Sr2H2O (space group P-3m1, trigonal) | G₀W₀@r2SCAN (with r2SCAN's spin-orbit coupling added) | calculated least direct gap by G0W0 with spin-orbit coupling 5.63 eV | calculated excess of the least direct gap over the band gap by G0W0 with spin-orbit coupling 1.22 eV
InSiPSe (space group R3m, rhombohedral) | r2SCAN+rVV10 | formation energy -0.27 eV per atom
LaBiAl2Mo2O12 (space group Pc, monoclinic) | r2SCAN+U | shear modulus 86 GPa | Young's modulus 209 GPa
delafossite AuAlO2 (space group R-3m, rhombohedral) | HSE06 | calculated least direct gap 2.71 eV
Cu2CdSiSe4 (space group Pmn21) | r²SCAN | density 5.40 g/cm³ | energy above competing phases -2 meV/atom | cohesive energy 3.43 eV/atom
orthorhombic Y2TiO5 | r²SCAN | bulk modulus 148 GPa
Sr2Bi2MgTi3O12 (space group C2, monoclinic) | r²SCAN | density 6.42 g/cm³ | cohesive energy 5.74 eV/atom
rock salt PbTe, temperature: 600, bands: hse06, carriers: holes, doping: 19 | phonons at Γ and the response to a field (r2SCAN+rVV10) | static permittivity, as AMSET was given it 275.4 | polar phonon's effective energy 15 meV
ordered SnSb0.5As1.5 (space group I4/mmm, tetragonal) | r2SCAN+rVV10 | density 6.83 g/cm³ | energy above competing phases 33 meV/atom | cohesive energy 3.19 eV/atom | states at Fermi level 0.44 per eV per atom
AgCuO2 (space group C2/m, monoclinic) | Boltzmann equation in r2SCAN+U | share of the lattice thermal conductivity that is tunnelling between modes at 300 K by the Boltzmann equation in r2SCAN+U 1.51 % | mean width of the phonons, as a share of their frequency, at 300 K by the Boltzmann equation in r2SCAN+U 2.61 %
LaScO3 (space group Imma) | HSE06 | calculated least direct gap 5.57 eV | calculated band gap with spin-orbit coupling 5.57 eV [experiment: LaScO3 (Pnma): band gap = 6.0 eV (onset of optical conductivity)]
Na3Ni2Al3Si14 (space group R-3m, rhombohedral) | HSE06 | density 2.61 g/cm³ | energy above competing phases 111 meV/atom